Simulation summary

| Compound | Symmetry | System | measured | Theory | Theoretical band gap [eV] |
|---|---|---|---|---|---|
| ordered CaSn0.5Ge0.5O3 | I4/m, tetragonal | - | - | TASK | 3.7 |
| ZrSeS | P-4m2, tetragonal | uniaxial strain ε = -0.5% along [100] | unstrained ZrSeS (alloy, P-3m1): band gap 1.32 eV (optical absorption) | hybrid DFT (HSE06) | 0.7 |
| chalcopyrite CdSiP2 | - | uniaxial ε_[110] = -2.4%, ε⊥ = 0 | unstrained CdSiP2 (I-42d): band gap 2.2 eV | hybrid DFT (HSE06) | 2.0 |
| scheelite-type ScVO4 | I41/a, tetragonal | uniaxial ε_[110] = -2.4%, ε⊥ = 0 | unstrained ScVO4 (I41/amd): optical gap 3.49 eV (77 K, lowest band of the luminescence excitation spectrum) | hybrid DFT (HSE06) | 4.0 |
| ScRh4Ga3 | R-3m, rhombohedral | - | - | HISS | 0.0 |
| greenockite (CdS) | - | - | band gap 2.41 eV (wurtzite, 300 K) | DFT (LDA) | 1.2 |
| ordered GaP0.5As0.375Sb0.125 | P3m1, trigonal | uniaxial strain ε = +1% along [11-20] | - | hybrid DFT (HSE06) | 0.3 |
| Sn2CdS3 | I4/mmm | I4mm order | - | DFT (r2SCAN) | 0.0 |
| C6H4BrNO | P21, monoclinic | at 8 gigapascals | - | HSE06+D3 | 2.3 |
| Ruddlesden–Popper Sr4Ti3O10 | - | at 12 gigapascals | Sr4Ti3O10 (I4/mmm): band gap 3.39 eV (film, 49.3 nm, in the basal plane, ellipsometry and reflectivity) | M06-2X | 7.0 |
| A15 V3Al | - | - | band gap 0 eV (A15, a metal, no gap) | hybrid DFT (HSE06) | 0.0 |
| SrZrPI | R3m, rhombohedral | - | - | DFT (PBEsol) | 0.0 |
| PtPdSi2 | P21/m, monoclinic | (010)-plane biaxial strain: +1.2% | - | DFT (r2SCAN) | 0.0 |
| C6H10N4O | P-1, triclinic | at 1 gigapascals | - | rVV10 | 3.6 |
| W2CoPtNi2 | P4mm, tetragonal | - | - | LAK | 0.0 |
| C52H46O4 | P-1 | - | - | sX-LDA | 2.3 |
| Cs2HgSe2 | C2/m, monoclinic | (001)-plane biaxial strain: -1.2% | Cs2HgSe2 (Pbam): optical gap 3.0 eV (at an unstated temperature, by diffuse reflectance, on a powder) | rVV10 | 1.4 |
| PbGe3O8 | C2/m, monoclinic | - | - | SCAN | 0.8 |
| In3P2As | Immm | - | - | rSCAN | 0.0 |
| Ge4SSe3 | P4/mmm | - | GeS0.25Se0.75 (alloy, Pnma): band gap 1.27 eV (nanostructure, diffuse reflectance) | HSEsol | 0.0 |
| ordered NaInS1.5Te0.5 | C2, monoclinic | - | - | M06 | 3.3 |
| SrLaFe2O5 | P4/mmm, tetragonal | - | - | PBEsol+DMFT | 0.0 |
| Pb3CdSe4 | R-3m | - | - | r2SCAN+rVV10 | 0.7 |
| RuAgF6 | R-3 | +2.4% uniaxial strain along [0001] | - | hybrid DFT (HSE06) | 2.4 |